DFT results

MnNb₄C₂S₄ in P2/m, no. 10, +3% [100] uniaxial strain by DFT-PBEsol -> electronic DOS in a window of about ±0.4 eV centered on the Fermi energy 0.454 states/eV per atom, spin polarisation of the electronic states near the Fermi level -14.09 %, max. atomic spin moment m<sub>s</sub> 1.688 Bohr magnetons, energy relative to the unstrained structure 8.895 meV per atom, applied uniaxial stress (σ > 0 for tension) 6.997 GPa
NbGe2 in Pnma by DFT-PBE -> electronic DOS in a window of about ±0.4 eV centered on the Fermi energy 0.550 states/eV per atom
CdMgTe<sub>2</sub> in No. 47, same cell size and shape as CdMnTe<sub>2</sub> by DFT-PBEsol (remark: doubtful) -> electronic DOS in a window of about ±0.4 eV centered on the Fermi energy 0.214 states/eV per atom
Co<sub>3</sub>Ag<sub>2</sub>Cu in No. 156, (0001) in-plane biaxial strain of -0.8% by DFT-PBE -> electronic DOS in a window of about ±0.4 eV centered on the Fermi energy 0.799 states/eV per atom, spin polarisation of the electronic states near the Fermi level -59.01 %, max. atomic spin moment m<sub>s</sub> 1.732 Bohr magnetons, energy relative to the unstrained structure 1.569 meV per atom, half-trace of the in-plane stress tensor (compression negative) -2.467 GPa
HfTi<sub>4</sub>S<sub>5</sub>Se<sub>5</sub> in No. 156 by DFT-r2SCAN -> electronic DOS in a window of about ±0.4 eV centered on the Fermi energy 0.208 states/eV per atom
beta-Fe<sub>2</sub>PO<sub>5</sub>, (001) in-plane biaxial strain of -1% by DFT-PBEsol -> electronic DOS in a window of about ±0.4 eV centered on the Fermi energy 0.279 states/eV per atom, max. atomic spin moment m<sub>s</sub> 3.691 Bohr magnetons, energy relative to the unstrained structure 2.175 meV per atom, half-trace of the in-plane stress tensor (compression negative) -3.115 GPa; vs measured: unstrained Fe2PO5 (Pnma): ordered moment 4.22 μB (for Fe, the larger of two iron sites, at 12.1 K)
MnCoGa2 in I4/mmm, -2.25% uniaxial strain along [001] by DFT-PBEsol -> electronic DOS in a window of about ±0.4 eV centered on the Fermi energy 0.692 states/eV per atom, max. atomic spin moment m<sub>s</sub> 2.508 Bohr magnetons, energy relative to the unstrained structure 1.535 meV per atom, applied uniaxial stress (σ > 0 for tension) -1.445 GPa
Hf<sub>3</sub>NbO<sub>8</sub> in No. 115, (110) in-plane biaxial strain of -0.8% by DFT-r2SCAN (remark: doubtful: the average over energy may be far from the value at the Fermi level itself, and can even change the other way) -> electronic DOS in a window of about ±0.4 eV centered on the Fermi energy 0.258 states/eV per atom
InSb<sub>4</sub>AlN<sub>6</sub> in No. 156, same cell size and shape as InGa<sub>4</sub>AlN<sub>6</sub> by DFT-r2SCAN -> electronic DOS in a window of about ±0.4 eV centered on the Fermi energy 0.197 states/eV per atom
Na9Pb4 in Cmcm by optB88-vdW -> electronic DOS in a window of about ±0.4 eV centered on the Fermi energy 0.296 states/eV per atom
Ga<sub>3</sub>N<sub>2</sub>P in No. 186 by SCAN -> electronic DOS in a window of about ±0.4 eV centered on the Fermi energy 0.051 states/eV per atom
Y<sub>2</sub>CoZn<sub>4</sub>Pb<sub>4</sub> in No. 25, (010) in-plane biaxial strain of -1% by DFT-PBE -> electronic DOS in a window of about ±0.4 eV centered on the Fermi energy 0.499 states/eV per atom, energy relative to the unstrained structure 1.465 meV per atom, half-trace of the in-plane stress tensor (compression negative) -1.012 GPa